## h-holmium manganite
HSE06 results
remark: 4f levels left out
calculated smallest direct band-gap energy E_g,dir: 2.62 eV
measured: optical gap 1.35 eV (powder, absorption edge)

## K3Co2Cl2F5 in Imm2, no. 44
HSE06 results
calculated smallest direct band-gap energy E_g,dir: 5.02 eV

## C34H22S4 in C2/m, no. 12
HSE06 results
calculated smallest direct band-gap energy E_g,dir: 1.25 eV
calculated energy gap including spin-orbit interaction: 1.25 eV

## C10H14N3NaO5S in P-1, no. 2
HSE06 results
calculated smallest direct band-gap energy E_g,dir: 3.51 eV
calculated energy gap including spin-orbit interaction: 3.48 eV

## CH6BeBr3P in Pc
HSE06 results
calculated smallest direct band-gap energy E_g,dir: 5.91 eV
calculated energy gap including spin-orbit interaction: 5.82 eV

## Ba2Cd2O2SeS in P3m1
r2SCAN+rVV10 results
calculated smallest direct band-gap energy E_g,dir: 2.05 eV

## ferroelectric caesium dihydrogen arsenate
GW (G0W0@r2SCAN) results
calculated smallest direct band-gap energy E_g,dir: 7.65 eV
Z(VBM): 0.79
QP weight at the CBM: 0.86
calculated energy gap including spin-orbit interaction: 7.65 eV
calculated direct band gap with SOC: 7.65 eV

## K3RuH7 in Fmm2, no. 42
HSE06 results
calculated smallest direct band-gap energy E_g,dir: 4.13 eV
calculated energy gap including spin-orbit interaction: 4.08 eV

## C5H6N10O in P-1, no. 2
HSE06 results
calculated smallest direct band-gap energy E_g,dir: 3.25 eV
calculated energy gap including spin-orbit interaction: 3.24 eV

## Sr3Zr2O7 in I4/mmm, no. 139
HSE06 results
calculated smallest direct band-gap energy E_g,dir: 5.04 eV
calculated energy gap including spin-orbit interaction: 4.75 eV

## SnV2O6 in C2/m, no. 12
HSE06 results
calculated smallest direct band-gap energy E_g,dir: 1.71 eV

## K2CeScS4 in P2/m, no. 10
HSE06 results
calculated smallest direct band-gap energy E_g,dir: 2.52 eV

## AgAl11O17 in Ama2, no. 40
HSE06 results
calculated smallest direct band-gap energy E_g,dir: 5.00 eV
calculated energy gap including spin-orbit interaction: 4.86 eV

## Eu2Cl5 in C2/c, no. 15
HSE06 results
calculated smallest direct band-gap energy E_g,dir: 0.16 eV

## PtSeS in C2/m, no. 12
HSE06 results
calculated smallest direct band-gap energy E_g,dir: 1.62 eV
calculated energy gap including spin-orbit interaction: 1.21 eV
calculated direct band gap with SOC: 1.63 eV

## Cs2CrH5 in P4/mmm
HSE06 results
calculated smallest direct band-gap energy E_g,dir: 3.61 eV

## NaHg2GaCl4 in P1
HSE06 results
calculated smallest direct band-gap energy E_g,dir: 3.15 eV
calculated energy gap including spin-orbit interaction: 2.74 eV
calculated direct band gap with SOC: 3.04 eV

## C10H16ClN in P21, no. 4
HSE06 results
calculated smallest direct band-gap energy E_g,dir: 5.43 eV
calculated energy gap including spin-orbit interaction: 5.43 eV

## SrB4O7 (strontium tetraborate) in Pmn21, no. 31
GW (G0W0@r2SCAN) results
calculated smallest direct band-gap energy E_g,dir: 11.23 eV
Z(VBM): 0.82
QP weight at the CBM: 0.87
calculated energy gap including spin-orbit interaction: 10.84 eV
calculated direct band gap with SOC: 11.23 eV
measured: optical gap 10.33 eV (orthorhombic Pmn21, optical absorption edge)

## Ag2CuAlF6 in C2/m, no. 12
HSE06 results
calculated smallest direct band-gap energy E_g,dir: 3.07 eV
calculated energy gap including spin-orbit interaction: 3.01 eV

## Cs3AuS2 in R-3c, no. 167
HSE06 results
calculated smallest direct band-gap energy E_g,dir: 3.20 eV
calculated energy gap including spin-orbit interaction: 3.14 eV
calculated direct band gap with SOC: 3.14 eV

## Cs2BaSn2Se4 in C2/m, no. 12
r2SCAN+rVV10 results
calculated smallest direct band-gap energy E_g,dir: 1.06 eV
calculated energy gap including spin-orbit interaction: 0.94 eV

## C14H10Cl4Fe2N8 in P21/c, no. 14
HSE06 results
calculated smallest direct band-gap energy E_g,dir: 2.96 eV

## PbMgCd2F8 in P2/m
HSE06 results
calculated smallest direct band-gap energy E_g,dir: 5.33 eV
calculated energy gap including spin-orbit interaction: 4.72 eV
calculated direct band gap with SOC: 5.14 eV